Simulation summary

According to PET-MAD-S 1.6 (machine-learned potential), ZnAlNO (Pmc21) has a lattice thermal conductivity at 300 K, averaged over x, y and z of 28.09 W/(m·K) and a directionally averaged lattice thermal conductivity at 300 K without isotope scattering of 29.35 W/(m·K).
According to PET-MAD-S 1.6 (machine-learned potential), trigonal AlIn3PAs3 (P3m1) has a lattice thermal conductivity at 300 K, averaged over x, y and z of 18.45 W/(m·K), a κ_L perpendicular to c at 300 K of 20.61 W/(m·K), a c-axis component of the lattice thermal conductivity tensor at 300 K of 14.13 W/(m·K) and a directionally averaged lattice thermal conductivity at 300 K without isotope scattering of 18.48 W/(m·K).
According to r2SCAN meta-GGA, trigonal LuLiSeTe (P3m1) has a lattice thermal conductivity at 300 K, averaged over x, y and z of 5.952 W/(m·K), a κ_L perpendicular to c at 300 K of 7.562 W/(m·K), a c-axis component of the lattice thermal conductivity tensor at 300 K of 2.732 W/(m·K) and a directionally averaged lattice thermal conductivity at 300 K without isotope scattering of 6.019 W/(m·K).
At the r2SCAN meta-GGA level, hexagonal BeLiAs (P63mc) shows a lattice thermal conductivity at 300 K, averaged over x, y and z of 9.127 W/(m·K), a κ_L perpendicular to c at 300 K of 9.408 W/(m·K), a c-axis component of the lattice thermal conductivity tensor at 300 K of 8.566 W/(m·K) and a directionally averaged lattice thermal conductivity at 300 K without isotope scattering of 9.186 W/(m·K).
According to PET-MAD-S 1.6 (machine-learned potential), wurtzite cadmium(II) selenide (shear strain of +1.12% between the [1-100] and [0001] directions) has a lattice thermal conductivity at 300 K, averaged over x, y and z of 6.745 W/(m·K), a κ_L perpendicular to c at 300 K of 6.673 W/(m·K), a c-axis component of the lattice thermal conductivity tensor at 300 K of 6.889 W/(m·K) and a directionally averaged lattice thermal conductivity at 300 K without isotope scattering of 6.899 W/(m·K). Experimentally, CdSe (hexagonal, P63mc) has a thermal conductivity of 6.9 W/(m K) (single crystal, along c, undoped). Experimentally, unstrained CdSe (P63mc) has a thermal conductivity of 9 W/(m K) (300 K, approximate). Experimentally, unstrained CdSe (hexagonal, point group 6mm, P63mc) has a thermal conductivity of 6.2 W/(m K) (single crystal, in the basal plane, 293 K).
At the r2SCAN meta-GGA level, tetragonal ZnMg2N2 (I4/mmm) (uniaxial [100] strain of -1%) shows a lattice thermal conductivity at 300 K, averaged over x, y and z of 18.27 W/(m·K), a κ_L perpendicular to c at 300 K of 17.05 W/(m·K), a c-axis component of the lattice thermal conductivity tensor at 300 K of 20.71 W/(m·K) and a directionally averaged lattice thermal conductivity at 300 K without isotope scattering of 19.60 W/(m·K).
At the r2SCAN meta-GGA level, tetragonal Al3Ga2InP6 (P-4m2) (pressure: 1 GPa) shows a lattice thermal conductivity at 300 K, averaged over x, y and z of 33.80 W/(m·K), a κ_L perpendicular to c at 300 K of 39.95 W/(m·K), a c-axis component of the lattice thermal conductivity tensor at 300 K of 21.48 W/(m·K) and a directionally averaged lattice thermal conductivity at 300 K without isotope scattering of 34.33 W/(m·K).
According to r2SCAN meta-GGA, tetragonal V2ScYO8 (I-4m2) has a lattice thermal conductivity at 300 K, averaged over x, y and z of 3.389 W/(m·K), a κ_L perpendicular to c at 300 K of 3.197 W/(m·K), a c-axis component of the lattice thermal conductivity tensor at 300 K of 3.772 W/(m·K) and a directionally averaged lattice thermal conductivity at 300 K without isotope scattering of 3.391 W/(m·K).
According to PET-OMat-S+D3(BJ) (machine-learned potential), hexagonal antimony selenide bromide (P63mc) has a lattice thermal conductivity at 300 K, averaged over x, y and z of 1.679 W/(m·K), a κ_L perpendicular to c at 300 K of 2.300 W/(m·K), a c-axis component of the lattice thermal conductivity tensor at 300 K of 0.437 W/(m·K) and a directionally averaged lattice thermal conductivity at 300 K without isotope scattering of 1.687 W/(m·K).
According to PET-OMAD-S (machine-learned potential), monoclinic ordered Ge0.75Sn0.25 (C2/m) (remark: metallic, and in good metals electrons carry most of the heat; the lattice part leaves out scattering by electrons, so may be too high) has a lattice thermal conductivity at 300 K, averaged over x, y and z of 16.57 W/(m·K) and a directionally averaged lattice thermal conductivity at 300 K without isotope scattering of 17.51 W/(m·K).
According to r2SCAN meta-GGA, cubic ordered Mg0.75Hg0.25Te (P-43m) (remark: doubtful: two programs disagree under PBEsol) has a lattice thermal conductivity at 300 K, averaged over x, y and z of 2.640 W/(m·K).
At the PET-OMAD-S (machine-learned potential) level, In3Ga3Al2P8 (R3m) shows a lattice thermal conductivity at 300 K, averaged over x, y and z of 21.97 W/(m·K), a κ_L perpendicular to c at 300 K of 26.34 W/(m·K), a c-axis component of the lattice thermal conductivity tensor at 300 K of 13.24 W/(m·K) and a directionally averaged lattice thermal conductivity at 300 K without isotope scattering of 22.27 W/(m·K).
At the DFT (PBEsol) level, ScInCu2O4 (P-6m2) (2 + 2 superlattice) shows a lattice thermal conductivity at 300 K, averaged over x, y and z of 15.60 W/(m·K), a κ_L perpendicular to c at 300 K of 15.10 W/(m·K), a c-axis component of the lattice thermal conductivity tensor at 300 K of 16.58 W/(m·K) and a directionally averaged lattice thermal conductivity at 300 K without isotope scattering of 15.83 W/(m·K).
At the PET-OMat-S (machine-learned potential) level, In3GaAsP3 (R3m) shows a lattice thermal conductivity at 300 K, averaged over x, y and z of 17.36 W/(m·K), a κ_L perpendicular to c at 300 K of 19.51 W/(m·K), a c-axis component of the lattice thermal conductivity tensor at 300 K of 13.05 W/(m·K) and a directionally averaged lattice thermal conductivity at 300 K without isotope scattering of 17.45 W/(m·K).
According to rev-vdW-DF2, trigonal elemental selenium (P3121) (shear strain of +0.75% between the [11-20] and [0001] directions) (remark: doubtful: the differences between the cells may be largely numerical noise or rounding) has a lattice thermal conductivity at 300 K, averaged over x, y and z of 2.767 W/(m·K), a κ_L perpendicular to c at 300 K of 1.697 W/(m·K), a c-axis component of the lattice thermal conductivity tensor at 300 K of 4.907 W/(m·K) and a directionally averaged lattice thermal conductivity at 300 K without isotope scattering of 2.820 W/(m·K). In experiments on unstrained Se (P3121), the thermal conductivity is 2 W/(m K) (298 K), the thermal conductivity is 1.3 W/(m K) (in the basal plane, 300 K, compiled reference value) and the thermal conductivity is 4.52 W/(m K) (along c, 300 K, compiled reference value).
At the PET-OMat-S (machine-learned potential) level, orthorhombic B4PAs2Sb (Pmm2) (biaxially strained by +0.5% in the (100) plane) shows a lattice thermal conductivity at 300 K, averaged over x, y and z of 173.3 W/(m·K) and a directionally averaged lattice thermal conductivity at 300 K without isotope scattering of 199.7 W/(m·K).
According to DFT (PBEsol), rutile hafnium dioxide (remark: doubtful: two programs disagree under PBEsol) has a lattice thermal conductivity at 300 K, averaged over x, y and z of 25.51 W/(m·K), a κ_L perpendicular to c at 300 K of 22.13 W/(m·K), a c-axis component of the lattice thermal conductivity tensor at 300 K of 32.26 W/(m·K) and a directionally averaged lattice thermal conductivity at 300 K without isotope scattering of 25.65 W/(m·K). Experimentally, HfO2 (monoclinic, P21/c) has a thermal conductivity of 1.14 W/(m K). Experimentally, HfO2 (phase not stated) has a thermal conductivity of 1.73 W/(m K) (ceramic, density 9.0 g/cm3) and a thermal conductivity of 1.14 W/(m K) (298 to 698 K).
At the DFT (PBEsol) level, β-SrCN2 (R-3m) (at 2 GPa) (remark: doubtful) shows a lattice thermal conductivity at 300 K, averaged over x, y and z of 8.973 W/(m·K), a κ_L perpendicular to c at 300 K of 8.761 W/(m·K), a c-axis component of the lattice thermal conductivity tensor at 300 K of 9.398 W/(m·K) and a directionally averaged lattice thermal conductivity at 300 K without isotope scattering of 9.001 W/(m·K).
According to PET-OMAD-S+D3(BJ) (machine-learned potential), Be2SSe (I-42d) (+1.6% uniaxial strain along [100]) has a lattice thermal conductivity at 300 K, averaged over x, y and z of 63.38 W/(m·K), a κ_L perpendicular to c at 300 K of 63.27 W/(m·K), a c-axis component of the lattice thermal conductivity tensor at 300 K of 63.60 W/(m·K) and a directionally averaged lattice thermal conductivity at 300 K without isotope scattering of 82.86 W/(m·K).
At the PET-MAD-S 1.6 (machine-learned potential) level, monoclinic gallium orthoniobate (C2/m) shows a lattice thermal conductivity at 300 K, averaged over x, y and z of 7.781 W/(m·K) and a directionally averaged lattice thermal conductivity at 300 K without isotope scattering of 7.793 W/(m·K).
According to r2SCAN meta-GGA, trigonal RhNaS2 (P-3m1) has a lattice thermal conductivity at 300 K, averaged over x, y and z of 12.85 W/(m·K), a κ_L perpendicular to c at 300 K of 17.63 W/(m·K), a c-axis component of the lattice thermal conductivity tensor at 300 K of 3.271 W/(m·K) and a directionally averaged lattice thermal conductivity at 300 K without isotope scattering of 12.88 W/(m·K).
According to r2SCAN meta-GGA, cubic trihafnium tetranitride (I-43d) (remark: doubtful: two programs disagree under PBEsol) has a lattice thermal conductivity at 300 K, averaged over x, y and z of 7.304 W/(m·K) and a directionally averaged lattice thermal conductivity at 300 K without isotope scattering of 7.336 W/(m·K).
According to PET-MAD-S 1.6+D3(BJ) (machine-learned potential), L21 AlFe2Ta has a lattice thermal conductivity at 300 K, averaged over x, y and z of 39.66 W/(m·K) and a directionally averaged lattice thermal conductivity at 300 K without isotope scattering of 40.35 W/(m·K).
According to DFT (PBEsol), hexagonal delafossite CuScO2 (remark: doubtful: two programs disagree under PBEsol) has a lattice thermal conductivity at 300 K, averaged over x, y and z of 18.96 W/(m·K), a κ_L perpendicular to c at 300 K of 16.68 W/(m·K), a c-axis component of the lattice thermal conductivity tensor at 300 K of 23.52 W/(m·K) and a directionally averaged lattice thermal conductivity at 300 K without isotope scattering of 19.35 W/(m·K).
At the PET-MAD-S 1.6 (machine-learned potential) level, cubic ordered ZnSe0.75S0.25 (P-43m) shows a lattice thermal conductivity at 300 K, averaged over x, y and z of 18.61 W/(m·K) and a directionally averaged lattice thermal conductivity at 300 K without isotope scattering of 19.50 W/(m·K).
At the r2SCAN meta-GGA level, Tl2PBi (I-42d) (remark: doubtful; metallic, and in good metals electrons carry most of the heat; the lattice part leaves out scattering by electrons, so may be too high) shows a lattice thermal conductivity at 300 K, averaged over x, y and z of 0.963 W/(m·K), a κ_L perpendicular to c at 300 K of 1.043 W/(m·K) and a directionally averaged lattice thermal conductivity at 300 K without isotope scattering of 0.964 W/(m·K).
According to PET-MAD-S 1.6 (machine-learned potential), zinc-blende lanthanum mononitride has a lattice thermal conductivity at 300 K, averaged over x, y and z of 54.91 W/(m·K) and a directionally averaged lattice thermal conductivity at 300 K without isotope scattering of 54.92 W/(m·K).
At the r2SCAN meta-GGA level, CuAu-ordered GaAs0.5P0.5 shows a lattice thermal conductivity at 300 K, averaged over x, y and z of 44.33 W/(m·K), a κ_L perpendicular to c at 300 K of 46.71 W/(m·K), a c-axis component of the lattice thermal conductivity tensor at 300 K of 39.57 W/(m·K) and a directionally averaged lattice thermal conductivity at 300 K without isotope scattering of 45.58 W/(m·K). As measured, GaAs0.5P0.5 (alloy, F-43m) has a thermal conductivity of 0.14 W/(cm K) (polycrystal, 273 K, Te-, Se- or Si-doped, n = 2-4e18 cm-3).
At the PET-MAD-S 1.6 (machine-learned potential) level, zinc-blende ZnS (F-43m) (-2% biaxial strain in the (111) plane) shows a lattice thermal conductivity at 300 K, averaged over x, y and z of 47.23 W/(m·K), a κ_L perpendicular to c at 300 K of 44.17 W/(m·K), a c-axis component of the lattice thermal conductivity tensor at 300 K of 53.33 W/(m·K) and a directionally averaged lattice thermal conductivity at 300 K without isotope scattering of 56.08 W/(m·K). In the lab, unstrained ZnS (F-43m) shows a thermal conductivity of 18.6 W/(m K) (polycrystal, 99.99% dense, 300 K, steady-state longitudinal heat flow) and a thermal conductivity of 27 W/(m K) (300 K).
According to r2SCAN meta-GGA, rhombohedral ordered Mg0.25Hg0.75Te (R3m) (remark: doubtful) has a lattice thermal conductivity at 300 K, averaged over x, y and z of 1.084 W/(m·K), a c-axis component of the lattice thermal conductivity tensor at 300 K of 0.650 W/(m·K) and a directionally averaged lattice thermal conductivity at 300 K without isotope scattering of 1.090 W/(m·K).
According to PET-OMat-S (machine-learned potential), hexagonal cadmium(II) sulfide has a lattice thermal conductivity at 300 K, averaged over x, y and z of 15.02 W/(m·K), a κ_L perpendicular to c at 300 K of 14.46 W/(m·K), a c-axis component of the lattice thermal conductivity tensor at 300 K of 16.14 W/(m·K) and a directionally averaged lattice thermal conductivity at 300 K without isotope scattering of 15.70 W/(m·K). When it is measured, the thermal conductivity is 20 W/(m K) (283 K, handbook value), the thermal conductivity is 14 W/(m K) (greenockite, in the basal plane) and the thermal conductivity is 0.2 W/(cm K), or 20 W/(m K) (wurtzite, along c).
At the PET-OMAD-S (machine-learned potential) level, t-lanthanum orthovanadate shows a lattice thermal conductivity at 300 K, averaged over x, y and z of 3.388 W/(m·K), a κ_L perpendicular to c at 300 K of 2.438 W/(m·K), a c-axis component of the lattice thermal conductivity tensor at 300 K of 5.287 W/(m·K) and a directionally averaged lattice thermal conductivity at 300 K without isotope scattering of 3.392 W/(m·K).